sodium bismuth titanate (NaBiTi2O6) (space group P4mm), +0.5% (001) biaxial strain | DFT-LDA | min. optical phonon freq. at Γ (imag. as negative) 44.17 cm^-1 | mean electronic dielectric constant ε∞ 6.171 | directionally averaged long-wavelength refractive index 2.484 | optical anisotropy Δn (ne − no) -0.079; vs measured: Na0.5Bi0.5TiO3 (alloy, R3c): refractive index = 2.346 (film, at 2066 nm, ellipsometry)
Ga5As4Sb (space group Imm2), biaxially strained by +1.5% in the (010) plane, cell otherwise fixed | DFT (PBEsol) | average in-plane stress (tensile positive) 2.197 GPa
BaAg2Se2 (space group I4/mmm) | WC | Voigt–Reuss–Hill shear modulus 23.28 GPa | Young's modulus (Voigt–Reuss–Hill average) 61.61 GPa | elastic constant C11 96.88 GPa | elastic constant C12 34.04 GPa | elastic constant C13 41.82 GPa
Mg2SSe (space group R3m) | GLLB-SC | computed lowest direct bandgap 5.090 eV
TaNbVN3 (space group P3m1), uniaxially strained by +2% along [1-100] | PET-OMAD-S (machine-learned potential) | volume per atom 10.1 Å3/atom
ZrHfO4 (space group P-4m2), -1% (001) biaxial strain | AM05 | elastic strain energy 4.266 meV per atom | average in-plane stress (tensile positive) -5.944 GPa
Y2GaAl3N6 (space group Cm) | HSE06@PBE | computed energy gap 3.15 eV
TaVS5 (space group P2/m) | r2SCAN meta-GGA (remark: doubtful: it includes the strain energy of another functional's geometry) | ΔHf -0.67 eV per atom
tetradymite-type Sb2SeTe2, +1.6% (0001) biaxial strain | PBE+D3(BJ) | volume per atom 30.1 Å3/atom; vs measured: unstrained Sb2SeTe2 (R-3m): volume = 30.32 Å³/atom (302 K, diffraction)
TaNb3As2P2 (space group Cm) | PET-OMat-S (machine-learned potential) | min. optical phonon freq. at Γ (imag. as negative) 121.2 cm^-1
niobium dioxide (NbO2) (space group I4/mmm) | r2SCAN meta-GGA (remark: doubtful: it includes the strain energy of another functional's geometry) | ΔHf -2.67 eV per atom; vs measured: Nb2O4 (I41/a): formation enthalpy = -387.8 kcal/mol (298 K)
K2VBiO6 (space group P4/mmm), external pressure of 4 GPa | DFT (PBEsol) (remark: doubtful) | electronic density of states near the Fermi level (within about 0.2 eV) 0.200 states/eV per atom
lanthanum yttrium oxide (LaYO3) (space group C2/m), -3% (001) biaxial strain | SevenNet-0 (machine-learned potential) | volume per atom 14.7 Å3/atom
Ru2Co (space group P-3m1) | DFT (PBE) | magnetic moment 0.42 μB/atom
LiPtVO4 (space group Imma) | r2SCAN meta-GGA | largest on-site spin moment 1.820 μB
Ni2TlSe2 (space group I4/mmm) | DFT (PBEsol) | electronic density of states near the Fermi level (within about 0.2 eV) 0.924 states/eV per atom | ħω_p (directional average) 4.066 eV | Drude plasma frequency for light polarized in the basal plane 4.473 eV | c-axis Drude plasma frequency 3.098 eV | directionally averaged resistivity–mean free path product 11.54 10⁻¹⁶ Ω m² | in-plane ρλ product 9.692 10⁻¹⁶ Ω m²; vs measured: plasma energy = 4.51 eV (single crystal, in the basal plane, 300 K, reflectance)
β-silicon nitride, uniaxially strained by +1.5% along [0001] | GFN1-xTB (tight binding) | harmonic average of the effective mass of holes over crystal directions 1.673 m₀ | elastic strain energy 2.515 meV per atom | uniaxial stress (tension positive) 4.726 GPa
Cs2ClI (space group R-3m) | RPBE | ΔHf -1.79 eV per atom
ZrV4C3 (space group P63/mmc), external pressure of 5 GPa | WC | electronic density of states near the Fermi level (within about 0.4 eV) 0.702 states/eV per atom
GeSiN2O (space group Cm), -1.2% biaxial strain in the (001) plane | DFT (PBEsol) | unit-cell parameter a 10.07 Å | b-axis length 2.949 Å | length of lattice vector c 4.799 Å | mass per unit volume 3.789 g/cm3 | ⟨dNN⟩ 1.701 Å | maximum first-shell bond length around germanium 1.840 Å
CsCl-type potassium bromide, external pressure of 4 GPa | HSE06@PBE | computed energy gap 5.88 eV; vs measured: KBr (phase not stated) at ambient pressure: band gap = 7.4 eV (from Wannier series limit, n=1 and 2 lines, optical exciton series)
MgCd3Zn3O7 (space group Cm), +1.6% uniaxial strain along [001] | PBE0@PBE | computed energy gap 2.41 eV
Pd2Ge (space group P63/mmc), at 6 GPa | DFT (PBE) | unit-cell parameter a 4.286 Å | length of lattice vector c 5.573 Å | mass per unit volume 10.69 g/cm3 | ⟨dNN⟩ 2.579 Å | minimum distance from Pd to its nearest neighbors 2.475 Å | maximum first-shell bond length around palladium 2.840 Å; vs measured: Pd2Ge (Fe2P type, P-62m) at ambient pressure: density = 10.69 g/cm³ (X-ray density)
MnFe2Ge (space group R-3m) | DFT (PBE) (remark: doubtful) | electronic density of states near the Fermi level (within about 0.4 eV) 0.779 states/eV per atom | largest on-site spin moment 2.543 μB